formula & symmetry & system & measured & theory & remark & maximum zone-center phonon frequency (no LO-TO splitting) [1/cm] \\
\hline
ordered Sn$_{0.25}$Si$_{0.75}$ & Cm & biaxial ε$_∥$ = +3%, (001) plane & - & SevenNet-0 (machine-learned potential) & without LO-TO splitting & 411 \\
ordered Si$_{0.5}$Sn$_{0.25}$Ge$_{0.25}$ & Cc & [001] axis strained uniaxially by +2% & - & HSE06 hybrid DFT & without LO-TO splitting & 478 \\
PdNiIn & P4/nmm & - & - & DFT (PBEsol) & without LO-TO splitting & 227 \\
2H-SiC & P6$_3$mc & under +4.5% shear between [11$\bar{2}$0] and [1$\bar{1}$00] & unstrained SiC (3-layer polytype, F-43m): highest zone-centre phonon = 795 cm⁻¹ (Raman) & r2SCAN meta-GGA & without LO-TO splitting & 848 \\
ordered In$_{0.6}$Ga$_{0.4}$P$_{0.4}$Sb$_{0.6}$ & R3m & +1% strain along [0001], no Poisson relaxation & - & SevenNet-l3i5 (machine-learned potential) & without LO-TO splitting & 310 \\
Ti$_6$O & P$\bar{3}$1m & [11$\bar{2}$0] axis strained uniaxially by +1% & - & r2SCAN meta-GGA & without LO-TO splitting & 502 \\
MgLaY & I4mm & - & - & DFT (PBEsol) & without LO-TO splitting & 219 \\
L12 CrNi$_3$ & - & - & - & r2SCAN meta-GGA & without LO-TO splitting & 291 \\
Ca$_2$PdAu & Fm$\bar{3}$m & biaxial ε$_∥$ = -0.5%, (110) plane & - & HSE06 hybrid DFT & without LO-TO splitting & 211 \\
LaAuSi & P6$_3$mc & - & - & DFT (PBEsol) & without LO-TO splitting & 288 \\
TaTiNb$_4$Si$_4$ & P4/m & biaxial ε$_∥$ = +1%, (001) plane & - & DFT (PBEsol) & without LO-TO splitting & 469 \\
BaRh2Cu & R-3m & - & - & PET-OMAD-S (machine-learned potential) & without LO-TO splitting & 237 \\
CsVBr$_6$ & C2/m & - & - & rev-vdW-DF2 & without LO-TO splitting & 219 \\
CuAgS$_4$O$_{10}$ & P$\bar{1}$ & - & - & rVV10 & without LO-TO splitting & 1056 \\
NaCu$_4$P$_3$ & R$\bar{3}$m & - & - & DFT (PBEsol) & without LO-TO splitting & 338 \\
Sn$_2$PtS$_4$Se$_2$ & C2/m & biaxial ε$_∥$ = +1%, (100) plane & - & rVV10 & without LO-TO splitting & 298 \\
ordered BaSe$_{0.25}$Te$_{0.75}$ & Cmmm & - & - & r2SCAN meta-GGA & without LO-TO splitting & 121 \\
WNi$_3$Zn$_2$ & P4/mmm & - & - & PET-OMat-S (machine-learned potential) & without LO-TO splitting & 247 \\
MgSnAsP & I2$_1$2$_1$2$_1$ & - & - & PET-OMat-S (machine-learned potential) & without LO-TO splitting & 322 \\
Ruddlesden-Popper Sr$_2$TiO$_4$ & - & - & highest zone-centre phonon = 578 cm⁻¹ (powder, Raman) & PET-OMAD-S (machine-learned potential) & without LO-TO splitting & 542 \\
MgAl2GeN4 & I-42m & - & - & r2SCAN meta-GGA & without LO-TO splitting & 735 \\
Zr$_3$AlC & Pm$\bar{3}$m & - & - & DFT-LDA & without LO-TO splitting & 621 \\
ZnPb3O4 & Pmm2 & - & - & DFT-LDA & without LO-TO splitting & 527 \\
CaLi$_2$SiSTe$_3$ & Cm & - & - & PET-OMat-S (machine-learned potential) & without LO-TO splitting & 479 \\